Calculated properties

wurtzite ZnO [P63mc] | Tersoff (force field) (remark: without LO-TO splitting) | maximum zone-center phonon frequency (no LO-TO splitting): 662 cm-1 [experimental value: highest zone-centre phonon = 551.7 cm⁻¹ (single crystal, 10 K, inelastic neutron scattering)]
Ge11Si [P3m1] | SevenNet-0 (machine-learned potential) (remark: without LO-TO splitting) | maximum zone-center phonon frequency (no LO-TO splitting): 310 cm-1
tetragonal Ni₂FeCo [#99] | MEAM (force field) (remark: without LO-TO splitting) | maximum zone-center phonon frequency (no LO-TO splitting): 304 cm-1
orthorhombic WVC₂ [#25] | PET-MAD-S 1.6 (machine-learned potential) (remark: without LO-TO splitting) | maximum zone-center phonon frequency (no LO-TO splitting): 619 cm-1
BAlAs2 [P-4m2] | DFT-PBE (remark: without LO-TO splitting) | maximum zone-center phonon frequency (no LO-TO splitting): 592 cm-1
monoclinic Ni₄GeSi₃ [#6] | SevenNet-0 (machine-learned potential) (remark: without LO-TO splitting) | maximum zone-center phonon frequency (no LO-TO splitting): 348 cm-1
trigonal Ge₃Si [#164], (112̄0) in-plane biaxial strain of -1% | PET-OMAD-S (machine-learned potential) (remark: without LO-TO splitting) | maximum zone-center phonon frequency (no LO-TO splitting): 392 cm-1
hexagonal VTa₂N₃ [#174] | MACE-MPA-0 (machine-learned potential) (remark: without LO-TO splitting) | maximum zone-center phonon frequency (no LO-TO splitting): 480 cm-1
tetragonal Mn₂SrBaO₆ [#123] | MACE-MPA-0 (machine-learned potential) (remark: not the ground state; without LO-TO splitting) | maximum zone-center phonon frequency (no LO-TO splitting): 381 cm-1
Ti4CN3 [Pm-3m], at 2.5 GPa | GFN1-xTB (tight binding) (remark: without LO-TO splitting) | maximum zone-center phonon frequency (no LO-TO splitting): 543 cm-1
hexagonal MgTe [#186], +1% uniaxial strain parallel to [112̄0] | DFT-PBEsol (remark: without LO-TO splitting) | maximum zone-center phonon frequency (no LO-TO splitting): 275 cm-1
cubic SnSi₇ [#215] | DFT (LDA) (remark: without LO-TO splitting) | maximum zone-center phonon frequency (no LO-TO splitting): 486 cm-1
rock-salt VC [#225], (001) in-plane biaxial strain of -1% | PET-OMat-S (machine-learned potential) (remark: without LO-TO splitting) | maximum zone-center phonon frequency (no LO-TO splitting): 596 cm-1
orthorhombic Sn₂GeSiO₈ [#65] | DFT-PBE (remark: without LO-TO splitting) | maximum zone-center phonon frequency (no LO-TO splitting): 774 cm-1
Hg5Se2Te3 [R3m], +3% biaxial strain in the (001) plane | DFT-PBE (remark: without LO-TO splitting) | maximum zone-center phonon frequency (no LO-TO splitting): 150 cm-1
rhombohedral In₂ZnGeO₆ [#148] | SevenNet-l3i5 (machine-learned potential) (remark: without LO-TO splitting) | maximum zone-center phonon frequency (no LO-TO splitting): 644 cm-1